Simulation summary

Crystal & Symmetry & System & measured & Theory & Remark & Result \\
\hline
CaSi$_2$ & - & (11$\bar{2}$0)-cut slab, roughly 8 Å in thickness, outermost Ca sites occupied by Mg & - & r²SCAN & - & density of states within about 0.2 eV of the Fermi level 0.289 states/eV per atom \\
NiCu2 & - & (010) film, about 11 Å thick, with Fe for the outermost Cu & - & PBEsol & - & density of states within about 0.2 eV of the Fermi level 0.836 states/eV per atom; spin polarisation near the Fermi level -46.12 % \\
(010)-oriented monoclinic AgCuS$_2$ surface & P2$_1$/c & 9.5-Å-thick slab & - & PBEsol & - & density of states within about 0.2 eV of the Fermi level 0.685 states/eV per atom \\
(110)-oriented beta-Si$_2$Sr surface & - & 7.8-Å-thick slab & - & PBE+D3 & - & density of states within about 0.2 eV of the Fermi level 0.446 states/eV per atom \\
half-Heusler NiMnSb & F-43m & - & ordered moment = 3.85 μB (for Mn, XMCD sum rules) & PBEsol & - & density of states within about 0.2 eV of the Fermi level 0.244 states/eV per atom; mean Fermi velocity 8.069 10⁵ m/s; largest spin moment on one atom 3.616 μB \\
(10$\bar{1}$0)-oriented trigonal CoCu surface & P$\bar{3}$m1 & 8.6-Å-thick slab & - & PBEsol & - & density of states within about 0.2 eV of the Fermi level 0.694 states/eV per atom; spin polarisation near the Fermi level -50.73 %; largest spin moment on one atom 1.703 μB \\
monoclinic S$_2$Se$_2$SnZr & P2/m & nanosheet, 2-layer stack & - & PBE+rVV10L & doubtful & density of states within about 0.2 eV of the Fermi level 0.141 states/eV per atom \\
CoFe & - & (010)-cut slab, approximately 12 Å thick, {110} in cubic notation, with manganese replacing the outermost iron & - & PBE & - & density of states within about 0.2 eV of the Fermi level 0.930 states/eV per atom; spin polarisation near the Fermi level -41.79 %; largest spin moment on one atom 3.175 μB \\
ScAg & - & (110) film, about 10 Å thick, with Zn for the outermost Sc & - & r²SCAN+rVV10 & - & density of states within about 0.2 eV of the Fermi level 0.471 states/eV per atom \\
hexagonal AlTi & P$\bar{6}$m2 & - & - & BLYP & - & density of states within about 0.2 eV of the Fermi level 1.299 states/eV per atom; mean Fermi velocity 2.788 10⁵ m/s \\
bcc Fe & Im-3m & (001) surface, 4.2 Å film & - & PBEsol & - & density of states within about 0.2 eV of the Fermi level 1.202 states/eV per atom; spin polarisation near the Fermi level -64.98 %; largest spin moment on one atom 2.880 μB \\
orthorhombic B$_2$CoFe$_3$ & Fmm2 & - & - & r²SCAN & - & density of states within about 0.2 eV of the Fermi level 0.531 states/eV per atom; spin polarisation near the Fermi level -57.97 %; largest spin moment on one atom 2.497 μB \\
Ta2NbC2Si & I4mm & - & - & r²SCAN+rVV10 & - & density of states within about 0.2 eV of the Fermi level 0.228 states/eV per atom \\
Ru5Si3 & Pbam & (100) surface, 13.0 Å film & - & BLYP & - & density of states within about 0.2 eV of the Fermi level 0.828 states/eV per atom \\
(111)-oriented cubic Al$_3$Cu surface & Pm$\bar{3}$m & 6.7-Å-thick slab & - & LDA & doubtful & density of states within about 0.2 eV of the Fermi level 0.406 states/eV per atom \\
(001)-oriented C54 Si$_2$Ti surface & - & 8.6-Å-thick slab & - & LDA & - & density of states within about 0.2 eV of the Fermi level 0.780 states/eV per atom \\
(11$\bar{2}$0)-oriented rhombohedral C$_2$CrTi surface & R$\bar{3}$m & 7.3-Å-thick slab & - & PBEsol & - & density of states within about 0.2 eV of the Fermi level 0.568 states/eV per atom \\
rhombohedral GeSi$_2$Sn & R3m & - & - & PBE & doubtful & density of states within about 0.2 eV of the Fermi level 0.055 states/eV per atom \\
trigonal AuCuSn$_2$ & P$\bar{3}$m1 & - & - & PBEsol & - & density of states within about 0.2 eV of the Fermi level 0.344 states/eV per atom; mean Fermi velocity 11.01 10⁵ m/s \\
(10$\bar{1}$0)-oriented hexagonal InLaPt surface & P$\bar{6}$2m & 13.2-Å-thick slab & - & r²SCAN & - & density of states within about 0.2 eV of the Fermi level 0.743 states/eV per atom \\
(100)-oriented rutile IrO$_2$ surface & - & 4.5-Å-thick slab & - & PBEsol & - & density of states within about 0.2 eV of the Fermi level 0.863 states/eV per atom \\
CdPtY & - & (110)-cut slab, roughly 8 Å in thickness, outermost Cd sites occupied by Hg & - & LDA & - & density of states within about 0.2 eV of the Fermi level 0.638 states/eV per atom \\
(100)-oriented tetragonal AuLi$_2$NiO$_4$ surface & I$\bar{4}$m2 & 4.3-Å-thick slab & - & PBE & doubtful & density of states within about 0.2 eV of the Fermi level 0.300 states/eV per atom \\
monoclinic As$_2$BaNi$_2$ & C2/m & - & - & PBEsol & - & density of states within about 0.2 eV of the Fermi level 0.731 states/eV per atom \\